TM gives Ruddlesden-Popper Ba2SnO4 (space group I4/mmm) (-1.6% biaxial strain in the (001) plane) an atomic volume of 16.2 A^3/atom. Experiment gives unstrained Ba2SnO4 (I4/mmm) a volume of 16.17 Å³/atom (diffraction).
MACE-MPA-0 (machine-learned potential) predicts that SnS2 (space group Fd-3m) has an atomic volume of 23.8 A^3/atom.
r2SCAN gives Ca$_2$Cu$_2$AsSb (space group P$\bar{6}$m2, No. 187) (+2.4% (10$\bar{1}$0) biaxial strain) an atomic volume of 22.4 A^3/atom.
r2SCAN+SOC gives Zr$_3$HfTi$_2$Ge$_2$Si (space group Amm2, No. 38) an atomic volume of 18.5 A^3/atom.
HISS predicts that MgMn2Au3 (space group P4/mmm) (remark: not the ground state) has an atomic volume of 17.5 A^3/atom.
PET-OMAD-S (machine-learned potential) predicts that Ca$_3$SnSe$_4$ (space group Cmmm, No. 65) has an atomic volume of 25.8 A^3/atom.
PET-MAD-S 1.6 (machine-learned potential) predicts that SrMgPd6 (space group P4/mmm) has an atomic volume of 16.9 A^3/atom.
MACE-MPA-0 (machine-learned potential) predicts that TiW$_3$ (space group P4/mmm, No. 123) has an atomic volume of 16.0 A^3/atom.